First-principles data

ZrPtAl (space group Pnma) by r²SCAN -> bulk modulus 165 GPa
Mn5Co7B6 (space group Pmm2) by r²SCAN -> energy of formation -0.3 eV/atom
MnAuGa (space group P-62m) by r²SCAN -> volume 17 Å³/atom
H2SCl2O4 (space group Cm) by PBE+D3 -> volume 15 Å³/atom
Ba2TiMoO6 (space group P4/mmm), double counting: following, kelvin: 600 by PBEsol+DMFT at 600 K, paramagnetic -> paramagnet's gap by DMFT 0.0 eV, mass enhancement by DMFT 2.4, electronic heat capacity coefficient γ by DMFT, per formula unit 22.8 mJ/(mol K²), paramagnet's largest lasting local moment along one axis by DMFT 1.2 μB, largest instantaneous local moment along one axis by DMFT 1.98 μB
BaLaCoPdO6 (space group R-3) by r2SCAN+U -> density 6.93 g/cm³
KPt3Cu2 (space group P6/mmm) by r²SCAN -> calculated band gap 0.0 eV
MnScF6 (space group C2/c) by r2SCAN+U (remark: the magnetic order is undecided) -> largest atomic moment 3.30 μB, magnetisation 0.31 T, lead of parallel spins over the best other order 0.0 meV per magnetic atom
NaH2P3O6F6 (space group C2/c) by evGW0 from r2SCAN -> least direct gap by evGW0 11.10 eV
SrNb2O6 (space group P63/mcm) by HSE06 -> calculated least direct gap 5.26 eV; vs measured: SrNb2O6 (P21/c): band gap 4.18 eV (powder, UV-vis diffuse reflectance absorption edge)
NaMn2ScO6 (space group Pmc21) by r²SCAN -> net moment 0.0 μB/atom
CaSiN2 (space group Ima2) by r2SCANh -> calculated least direct gap 3.38 eV, density 3.24 g/cm³, energy above competing phases 109 meV/atom; vs measured: CaSiN2 (Pbca): optical gap 4.5 eV (at an unstated temperature, by diffuse reflectance)
Y5Ga3 (space group P63/mcm) by GGA-PBE -> calculated band gap 0.0 eV
TiNiGa (space group P-62m) by r²SCAN (remark: the magnetic order is undecided) -> largest atomic moment 0.25 μB, magnetisation 0.00 T, size of the spin polarisation at Fermi level 0.0 %, lead of parallel spins over the best other order -2 meV per magnetic atom
Y2Ta3Si4 (space group P21/c) by GGA-PBE -> density 8.58 g/cm³, energy above competing phases -51 meV/atom, cohesive energy 6.44 eV/atom, states at Fermi level 0.44 per eV per atom
RbFeO2 (space group Pbca) by r2SCAN+U -> largest atomic moment 3.67 μB, magnetisation 0.00 T, lead of parallel spins over the best other order -327 meV per magnetic atom; vs measured: ordered moment 3.925 μB (for Fe, neutron powder diffraction)
Sr2LaVO6 (space group Cmc21) by r²SCAN -> calculated band gap 2.9 eV
KFe2S4 (space group I4/m) by r2SCAN+rVV10 -> density 2.94 g/cm³, energy above competing phases 127 meV/atom, cohesive energy 4.00 eV/atom, states at Fermi level 0.52 per eV per atom
Li2V5F12 (space group R-3) by r2SCAN+rVV10 (remark: the magnetic order is undecided) -> largest atomic moment 2.27 μB, lead of parallel spins over the best other order -93 meV per magnetic atom
LiLuOF2 (space group P21/c) by GGA-PBEsol -> net moment 0.0 μB/atom
CsTiNbO5 (space group C2/m) by r²SCAN -> net moment 0.0 μB/atom
RbNaHfF6 (space group P4/nmm) by r²SCAN -> energy above competing phases 11 meV/atom
ordered CuTe0.5Se0.5 (space group P21) by r2SCAN+rVV10 -> bulk modulus 51 GPa
KAg2VS4 (space group Pma2) by r2SCAN+rVV10 -> lesser of the donor's d share of the valence edge and the acceptor's d share of the conduction edge 26 %